Computed values

With DFT (r2SCAN), we obtain for Zr2RhCu3Al2 (space group P3m1) a formation energy of -0.54 eV per atom.

Calculations on La₄As₂SbBi (space group P2/m) with AM05 (remark: doubtful: it includes the strain energy of another functional's geometry) yield a formation energy of -1.32 eV per atom.

Calculations on LaCu₄Sn₂ (space group I4/mcm) with DFT-PBEsol yield a formation energy of -0.30 eV per atom.

Calculations on CsLiZrF6 (space group P312) with DFT-PBEsol yield a formation energy of -3.43 eV per atom.

With optB88-vdW, we obtain for Cd₄As₃P₅ (space group P1) (remark: doubtful: it includes the strain energy of another functional's geometry) a formation energy of -0.06 eV per atom.

Calculations on Al₂B₅N₄P₃ (space group Imm2) with OFR2 yield a formation energy of -0.41 eV per atom.

Calculations on MnPtSe4 (space group C2/m) with rev-vdW-DF2 yield a formation energy of -0.38 eV per atom.

With r²SCAN+rVV10, we obtain for TiPtS2Se2 (space group P-3m1) a formation energy of -0.98 eV per atom.

With hybrid DFT (HSE06), we obtain for ScMnGe (space group P6̄2m) a formation energy of -0.66 eV per atom.

With vdW-DF-C09, we obtain for lithium aluminum diselenide (LiAlSe₂) (space group I4̄2d) (remark: doubtful: it includes the strain energy of another functional's geometry) a formation energy of -1.12 eV per atom.

With DFT (LDA), we obtain for Ti₃MoRu₂ (space group P4/mmm) a formation energy of -0.53 eV per atom.

Calculations on Ca6Zn2N (space group Fm-3m) with DFT (r2SCAN) yield a formation energy of -0.37 eV per atom.

With SevenNet-0 (machine-learned potential), we obtain for BaSiO3 (space group R-3m) a formation energy of -2.74 eV per atom. In experiments on BaSiO3 (P212121), the formation enthalpy is -389.18 kcal/mol, or -3.3753 eV/atom (298 K).

With DFT (r2SCAN), we obtain for MgCd₅S₅Se (space group P3m1) a formation energy of -0.92 eV per atom.

Calculations on Pb2GeTe4 (space group P21/m) with r²SCAN+SOC (remark: doubtful: it includes the strain energy of another functional's geometry) yield a formation energy of -0.18 eV per atom.

Calculations on SnGe₃C₆ (space group Imm2) with DFT-PBEsol yield a formation energy of 0.71 eV per atom.

Calculations on YCuCoP2 (space group I-4m2) with DFT (LDA) yield a formation energy of -0.95 eV per atom.

Calculations on MgZn₅SeTe₅ (space group P3m1) with DFT (r2SCAN) yield a formation energy of -0.71 eV per atom.

Calculations on Pb2AuCuS2F2 (space group P-4m2) with TM (remark: doubtful: it includes the strain energy of another functional's geometry) yield a formation energy of -1.03 eV per atom.

Calculations on In₄AlP₅ (space group I4̄m2) with DFT-PBEsol yield a formation energy of -0.27 eV per atom.

With DFT-PBEsol, we obtain for zinc metagermanate (ZnGeO₃) (space group Cmcm) a formation energy of -1.50 eV per atom.

With DFT (r2SCAN), we obtain for Nb₂Mn₄GeSi (space group P4/mmm) (remark: doubtful: it relaxed to a cell whose proportions differ from the given one's by over 8%) a formation energy of -0.14 eV per atom.

Calculations on MnNi₅Ag₆ (space group Immm) with BLYP (remark: doubtful: it includes the strain energy of another functional's geometry) yield a formation energy of 0.32 eV per atom.

Calculations on BaSrS₂O₈ (space group P3̄m1) with DFT (LDA) yield a formation energy of -2.54 eV per atom.

Calculations on ScInGaCrO6 (space group R3) with r²SCAN+rVV10 yield a formation energy of -2.56 eV per atom.

Calculations on In₂Al₃AsBi₄ (space group R3m) with PET-MAD-S 1.6 (machine-learned potential) yield a formation energy of -0.09 eV per atom.

With PET-OMat-S (machine-learned potential), we obtain for CoNi₂Al (space group P4/mmm) a formation energy of -0.33 eV per atom.

With DFT-PBEsol, we obtain for Fe₄CoPt₃B₄ (space group Amm2) a formation energy of -0.18 eV per atom.

With DFT (r2SCAN), we obtain for In₂AlGaS₄ (space group C2) (C2 ordered phase, 33% dissimilar pairs) a formation energy of -0.82 eV per atom.

With vdW-DF3-opt1, we obtain for Ta4TiC5 (space group R-3m) a formation energy of -0.79 eV per atom.

With SCAN+rVV10, we obtain for Ti₅SnGa₂O₂ (space group Amm2) (remark: doubtful: it includes the strain energy of another functional's geometry) a formation energy of -1.30 eV per atom.

With hybrid DFT (HSE06), we obtain for TiAg (space group Pm3̄m) a formation energy of 0.11 eV per atom. In experiments on TiAg (P4/nmm), the formation enthalpy is -3.199 kJ/mol (powder, direct synthesis calorimetry).